compound; space group; system; functional; remark; result
Ac3BiO; Pm-3m; -; r²SCAN+rVV10; -; "theoretical density 10.25 g/cm^3; formation energy with respect to competing phases 281 meV/atom; cohesive energy 4.85 eV per atom; density of states at the Fermi energy 1.13 per eV per atom"
AlK2H5(111); P4/mmm; -; DFT-r2SCAN; -; surface energy 0.3 J/m2
Ga6NiFe(101); Pmn21; -; r²SCAN+rVV10; perhaps lowered by a distortion; surface energy 1.3 J/m2
NbO-type tungsten mononitride; -; Cu at infinite dilution; DFT-r2SCAN; -; "copper heat of solution 2.54 eV; copper solution energy E_sol at saturation 2.54 eV; relaxation volume of the Cu solute 6.3 Å^3; ΔH_sol(saturation) − ΔH_sol(elemental reference) 0.00 eV"
Ca2SiB2O7; P-421m; -; a hybrid's calculation of manganese's light (HSE06 ΔSCF on r²SCAN+U's structure, scaled to measurement); -; Mn²⁺ emission energy 2.13 eV
GaAlTeO6; P42nm; -; DFT-HSE06; -; "calculated smallest direct gap 3.69 eV; calculated band gap including spin-orbit coupling 3.70 eV"
Al14Ni7Fe6; R-3; V_{Fe}^{0}, μ_Fe at the Fe-rich limit; DFT-r2SCAN; -; energy of formation 0.0 eV
AcCu3; Immm; (010) surface; r²SCAN+rVV10; -; surface energy 1.0 J/m2